[GW (G0W0 from LDA)] zinc-blende SiSn: calculated smallest direct gap = 1.066 eV
[HSE06@PBE] AlIn₃O₆ (space group R3, no. 146), +1.6% biaxial strain in the (0001) plane, other dimensions held: calculated smallest direct gap = 3.381 eV
[HSE06@PBE] WTe2, sheet, +1.5% biaxial strain in its plane (remark: doubtful: the step to a band edge, which was taken from another method's bands, may not hold here): calculated smallest direct gap = 1.431 eV
[HSE06@PBE] Sn₅CdO₆ (space group P4mm, no. 99): calculated smallest direct gap = 1.716 eV
[GGA-PBEsol] InSc₂N₃ (space group P3̄m1, no. 164): calculated smallest direct gap = 2.077 eV
[HSE06 hybrid DFT] Hf₂ZrPb₃O₉ (space group P4/mmm, no. 123): calculated smallest direct gap = 3.500 eV
[HSE06 hybrid DFT] wurtzite BAs (space group P6₃mc, no. 186): calculated smallest direct gap = 3.112 eV [experiment: BAs (zinc blende, F-43m): smallest direct gap = 4.12 eV (300 K, spectroscopic ellipsometry)]
[GGA-PBEsol] ZnYPO (space group R3̄m, no. 166), -1.6% biaxial strain in the (10-10) plane: calculated smallest direct gap = 1.268 eV
[HSE06@PBE] BiCl₃ (space group C2/m, no. 12), on the lattice of BiBr3: calculated smallest direct gap = 4.113 eV
[r2SCAN meta-GGA] In₂PAs (space group P4̄m2, no. 115): calculated smallest direct gap = 0.526 eV
[GGA-PBE] CdCsBr₃ (space group P6₃/mmc, no. 194), +1.8% shear strain between [11-20] and [1-100]: calculated smallest direct gap = 2.929 eV [experiment: unstrained CdCsBr3 (P63/mmc): optical gap = 4.1 eV (experimental value quoted from earlier work)]
[HSE06@PBE] GeHf₅N₈ (space group Pm, no. 6): calculated smallest direct gap = 2.325 eV
[GW (G0W0 from PBE)] SiGe₃O₈ (space group Immm, no. 71): calculated smallest direct gap = 4.046 eV
[B3PW91] Bi₂Te₂Se (space group R3m, no. 160): calculated smallest direct gap = 1.061 eV [experiment: Bi2Te2Se (kawazulite, rhombohedral tetradymite-type, R-3m): band gap = 0.28 eV (295 K, infrared transmission)]
[r2SCAN meta-GGA] TaScO₄ (space group P4̄m2, no. 115), at 4 GPa: calculated smallest direct gap = 3.441 eV
[WC] Ca₃PBi (space group Pm3̄m, no. 221) (remark: doubtful: the gap is so narrow that the bands may be crossed or inverted): calculated smallest direct gap = 0.135 eV
[HSE06@PBE] GeSi4C5 (space group I-4), on the lattice of SnSi4C5: calculated smallest direct gap = 2.988 eV
[HSE06 hybrid DFT] KFeTe2 (space group C2/c), +3% biaxial strain in the (010) plane, other dimensions held: calculated smallest direct gap = 1.547 eV, largest spin moment on one atom = 3.615 μB
[r2SCAN meta-GGA] Al₄SbAs₃ (space group P4̄3m, no. 215), +1.5% biaxial strain in the (001) plane: calculated smallest direct gap = 1.003 eV
[GGA-PBEsol] VNbLi₂F₆ (space group R3, no. 146), +3.38% shear strain between [0001] and [11-20] (remark: doubtful): calculated smallest direct gap = 0.483 eV
[GGA-PBE] MoW₂O₉ (space group Cmmm, no. 65): calculated smallest direct gap = 1.074 eV
[DFT-LDA] Ge₂SbScS₅ (space group P3m1, no. 156): calculated smallest direct gap = 0.803 eV
[GGA-PBEsol] GaN, sheet: calculated smallest direct gap = 2.591 eV
[GGA-PBE] perovskite-type RbNbO3 (space group Amm2), -1% biaxial strain in the (001) plane: calculated smallest direct gap = 2.991 eV